Simulation summary

| crystal | space group | case | functional | remark | result | expt. |
|---|---|---|---|---|---|---|
| TiNi4Al5 | P4/mmm | (001) biaxial strain, ε = +1% | TPSS | - | calculated energy band gap 0.0 eV | - |
| Cd3Hg3SSe5 | Cm | - | DFT-HSE06 | - | calculated minimum direct band gap 0.652 eV | - |
| Ga4BP5 | R3m | - | r2SCAN+D3(BJ) | - | electron effective mass m* 0.24 mₑ | - |
| SnAu2H8 | P-1 | - | rev-vdW-DF2 | - | average volume per atom 11 Å³/atom | - |
| Cd3Be3Se2Te4 | Cm | - | DFT-r2SCAN | - | hole eff. mass (directional harmonic avg.) 0.383 mₑ | - |
| CsRbK2Sr4Bi4 | I4mm | -1.6% biaxial strain in the (001) plane | DFT-r2SCAN | - | electron effective mass m* 0.19 mₑ | - |
| C11H15CuCl2N2O2 | P1 | on the lattice of C11H15AuCl2N2O2 | HSE06+D3(BJ) | doubtful: the result may have an error that comes from the set-up or the analysis | electron effective mass m* 8.72 mₑ | - |
| Fe3Pt12Al | P4/mmm | ε_biax = +2.25% in the (001) plane, all other strains zero | DFT-r2SCAN | - | calculated energy band gap 0.0 eV | - |
| CH4 | I-43m | under 1 GPa pressure | TASK | - | electron effective mass m* 0.64 mₑ | - |
| ordered K2PtTe1.5Se0.5 | Cm | (100) biaxial strain, ε = +0.8% | r2SCANh | - | calculated minimum direct band gap 1.984 eV | - |
| TlCuSe | P63/mmc | - | DFT-r2SCAN | - | optical transition energy (median) 3.249 eV | - |
| La2Cu2O5 | Pbam | - | DFT-r2SCAN | - | average volume per atom 12 Å³/atom | volume 12.53 Å³/atom (diffraction) |
| β-acetonitrile (C2H3N) | Cmc21 | - | r2SCAN+D4 | - | electron effective mass m* 1.22 mₑ | - |
| PrRuSi | P4/nmm | constrained to the PrNiSi lattice | r2SCAN-L | 4f moments left out | density of states within about 0.2 eV of the Fermi energy 0.793 states/eV per atom; max. atomic spin moment m_s 0.008 μ_B | unstrained PrRuSi (P4/nmm): ordered moment 2.67 μB (for Pr, by neutron diffraction) |
| Cu2CdSnO4 | C2 | - | rev-vdW-DF2 | - | max. atomic spin moment m_s 0.418 μ_B | - |
| Li7VO6 | R3 | - | PET-OMat-S+D3(BJ) (machine-learned potential) | without LO-TO splitting | highest optical phonon frequency at Γ 720 cm-1 | - |